Calculated properties

Q: What does MACE-MPA-0 (machine-learned potential) give for MgSiP2 in P3m1?
A: The formation enthalpy is -0.26 eV/atom.

Q: What does GGA-PBE give for Fe2Co3Ni3 in P-4m2?
A: The magnetic moment per atom is 1.51 μB per atom.

Task: estimate the HSE06@PBE result for orthorhombic-I HfO2 in Pbca.
Answer: calculated minimum direct energy gap 5.858 eV
In experiments on HfO2 (monoclinic, P21/c), the smallest direct gap is 5.61 eV (powder, 300 K, diffuse reflectance).

Task: estimate the GGA-PBEsol result for ordered Cd0.5Zn0.5Te in R3m (-1.5% biaxial strain parallel to (0001)).
Answer: out-of-plane strain ε_⊥ for the (0001) orientation 1.090 %

Task: estimate the GGA-PBE result for TiWCu3Ni3 in Pmm2.
Answer: crystallographic density D_x 9.796 g/cm3, average nearest-neighbor distance ⟨d_NN⟩ 2.522 Å, a 4.259 Å, unit-cell edge length b 4.352 Å, unit-cell edge length c 5.474 Å and average distance from the Cu site to its 12 nearest neighbors 2.666 Å

Q: What does PET-MAD-S 1.6 (machine-learned potential) give for Ti2MoPtSi4 in Pm (under an applied pressure of 8 GPa)?
A: The volume per atom is 14.2 Å³/atom.

Q: What does GGA-PBEsol give for ordered ScTa0.5Nb0.5Se3 in R3 (+1% biaxial strain parallel to (0001))?
A: The calculated energy band gap is 0.00 eV.

Task: estimate the GFN1-xTB (tight binding) result for ordered MoS1.5Se0.25Te0.25 in Pm (remark: doubtful: it relaxed to a cell whose proportions differ from the given one's by over 8%).
Answer: hole effective mass (harmonic mean over directions) 1.206 m_0

Task: estimate the GGA-PBEsol result for a sheet of GeSb2Te4 (-0.5% uniaxial strain in its plane, at right angles to a shortest lattice vector).
Answer: ΔE vs. the undeformed cell 0.190 meV/atom and in-plane uniaxial stress (+ tensile, − compressive) -0.443 N/m

Task: estimate the TPSS result for NaCl-type AlSb.
Answer: volume per atom 23.5 Å³/atom
In the lab, AlSb (F-43m) shows a volume of 28.86 Å³/atom (diffraction).

Task: estimate the DFT-LDA result for TaTiSi2 in Cmmm (remark: without LO-TO splitting).
Answer: maximum zone-center phonon frequency (no LO-TO splitting) 385 1/cm

Task: estimate the PBEsol+D3(BJ) result for Ca3PCl3 in Pm-3m (remark: doubtful: it includes the strain energy of another functional's geometry).
Answer: formation enthalpy -2.14 eV/atom

Task: estimate the PET-OMat-S (machine-learned potential) result for GaAl2AsSb2 in Imm2 (under an applied pressure of 6 GPa).
Answer: minimum optical phonon frequency ω_min at the Γ point (imaginary modes negative) 50.95 1/cm

Task: estimate the GGA-PBEsol result for Sn5Ge3 in Cm (Cm order with 62% unlike pairs).
Answer: formation enthalpy 0.05 eV/atom

Task: estimate the PBE0@PBE result for Al2PAs in R3m.
Answer: calculated minimum direct energy gap 3.623 eV

Q: What does r2SCAN meta-GGA give for Cd3B2Ge3C2 in P-6m2 (under an applied pressure of 4.5 GPa)?
A: The a is 3.564 Å, the unit-cell edge length c is 13.60 Å, the crystallographic density D_x is 6.668 g/cm3, the average nearest-neighbor distance ⟨d_NN⟩ is 2.171 Å, the minimum first-shell coordination distance d_min of B is 2.155 Å and the first-shell B bond distance (max.) is 2.155 Å.

Task: estimate the GGA-PBEsol result for ordered YGa0.5Al0.5N2 in P3m1.
Answer: volume per atom 14.3 Å³/atom

Task: estimate the PET-OMat-S (machine-learned potential) result for B2 NiMn in Pm-3m.
Answer: volume per atom 12.4 Å³/atom
As measured, NiMn (Pm-3m) has a volume of 13.23 Å³/atom (diffraction).

Task: estimate the SevenNet-0 (machine-learned potential) result for ScInO3 in R-3c.
Answer: formation enthalpy -2.46 eV/atom

Task: estimate the rSCAN result for ordered NiSn0.75Si0.25 in Pm (+1.5% biaxial strain parallel to (010)).
Answer: density of states N(E) averaged over approximately E_F ± 0.2 eV 0.314 states/eV per atom

Task: estimate the GGA-PBEsol result for KMoS2 in P-1 (remark: doubtful).
Answer: hole effective mass (harmonic mean over directions) 2.244 m_0

Task: estimate the GGA-PBE result for Pd3GaBiS2 in R-3m (+3% biaxial strain in the (10-10) plane).
Answer: volume per atom 20.0 Å³/atom

Task: estimate the r2SCAN meta-GGA result for cubic perovskite BaZrO3 (under an applied pressure of 4 GPa).
Answer: shear modulus (VRH average) 106.4 GPa, VRH Young's modulus 266.8 GPa, single-crystal elastic constant C12 94.62 GPa, single-crystal elastic constant C44 93.50 GPa and Poisson's ratio (Voigt–Reuss–Hill average) 0.254
As measured, BaZrO3 (Pm-3m) at ambient pressure has a Young's modulus of 243 GPa and a Poisson's ratio of 0.31. As measured, BaZrO3 (cubic perovskite, Pm-3m) at ambient pressure has a shear modulus of 103 GPa.

Task: estimate the rigid-ion Morse (force field) result for SrCaSn2O6 in Imm2.
Answer: bulk elastic modulus 158 GPa